DFT results

We ran r2SCAN on CeHf3Zr4O16 (space group I-4m2) and found that its atomic volume is 12 Å^3/atom.
We ran r2SCAN on TlNbO₂F₂ (space group Pc, No. 7) and found that its atomic volume is 16 Å^3/atom.
When Ra₂HfO₄ (space group Pnma, No. 62) is calculated with HSE06, the atomic volume is 21 Å^3/atom.
When Li3Zr3TiNi4In3Pb (space group R3m) is calculated with HSE06, the atomic volume is 16 Å^3/atom.
When MgIr₂Ga₂ (space group P-3m1, No. 164) is calculated with r2SCAN+rVV10, the atomic volume is 16 Å^3/atom.
When Zn₂GeSiAs₄ (space group I-4, No. 82) is calculated with HSE06, the atomic volume is 22 Å^3/atom.
When LaGa₂ (space group P6/mmm, No. 191) is calculated with r2SCAN, the atomic volume is 24 Å^3/atom. Experimentally, it has a volume of 23.72 Å³/atom (293 K, diffraction).
When SrB₂O₄ (space group Pbcn, No. 60) is calculated with r2SCAN0, the atomic volume is 12 Å^3/atom. When it is measured, the volume is 12.26 Å³/atom (293 K, diffraction).
We ran r2SCAN on BaFe4P12 (space group Im-3) and found that its atomic volume is 14 Å^3/atom.
We ran r2SCAN on BaPd₃Au₂ (space group P6/mmm, No. 191) and found that its atomic volume is 21 Å^3/atom.
We ran r2SCAN+U on beta-MnO₂ (space group P4₂/mnm, No. 136) and found that its atomic volume is 9 Å^3/atom. In experiments on it, the volume is 9.25 Å³/atom (diffraction).
When CaGa₂Si₂As₄ (space group R-3m, No. 166) is calculated with r2SCAN+rVV10, the atomic volume is 23 Å^3/atom.
We ran r2SCAN+U on K2FeGeO4 (space group C2221) and found that its atomic volume is 16 Å^3/atom.
When Tl₂CdSiTe₄ (space group I-42m, No. 121) is calculated with HSE06, the atomic volume is 33 Å^3/atom.
We ran HSE06 on Cs2LiAsO3 (space group P21/m) and found that its atomic volume is 23 Å^3/atom.
We ran r2SCAN on ZrIr (space group Cmcm, No. 63) and found that its atomic volume is 18 Å^3/atom. Experiment gives ZrIr (Pm-3m) a volume of 18.26 Å³/atom (diffraction).
When KAgTa₂O₆ (space group R32, No. 155) is calculated with r2SCAN, the atomic volume is 13 Å^3/atom.
We ran r2SCAN on FeCo₂Ni₃Pt₃ (space group C2, No. 5) and found that its atomic volume is 13 Å^3/atom.
When ScRu₂Ga (space group Fm-3m, No. 225) is calculated with r2SCAN, the atomic volume is 15 Å^3/atom.
We ran r2SCAN+rVV10 on Sr₃TiNb₄O₁₅ (space group Pc, No. 7) and found that its atomic volume is 13 Å^3/atom.
We ran r2SCAN on Ca₂Sn₃O₈ (space group C2/m, No. 12) and found that its atomic volume is 14 Å^3/atom.
We ran r2SCAN on Cd2Hf7O16 (space group R-3) and found that its atomic volume is 12 Å^3/atom.
We ran PBEsol on ScPt₃B (space group P4mm, No. 99) and found that its atomic volume is 15 Å^3/atom.
When CO2 (space group Pa-3) is calculated with HSE06+D3, the atomic volume is 15 Å^3/atom. In the lab, it shows a volume of 14.82 Å³/atom (150 K, diffraction).
When SrNbO₃ (space group I4/mcm, No. 140) is calculated with r2SCAN, the atomic volume is 13 Å^3/atom. In the lab, SrNbO3 (Pnma) shows a volume of 13.07 Å³/atom (diffraction).
We ran r2SCAN on Ti3Nb2C3N2 (space group P63mc) and found that its atomic volume is 10 Å^3/atom.
We ran r2SCAN on RhTl₃ (space group Pnma, No. 62) and found that its atomic volume is 24 Å^3/atom.
When AlZr4Se8 (space group F-43m) is calculated with r2SCAN+rVV10, the atomic volume is 24 Å^3/atom.
When CuMg4O5 (space group I4/m) is calculated with r2SCAN+U, the atomic volume is 9 Å^3/atom.
We ran r2SCAN on KNaLiP7 (space group P-1) and found that its atomic volume is 24 Å^3/atom.
We ran HSE06 on rutile TeO₂ and found that its atomic volume is 14 Å^3/atom. Measurements on TeO2 (P42/mnm) find a volume of 14.50 Å³/atom (diffraction).
When BiNOF6 (space group P-1) is calculated with r2SCAN+rVV10, the atomic volume is 14 Å^3/atom.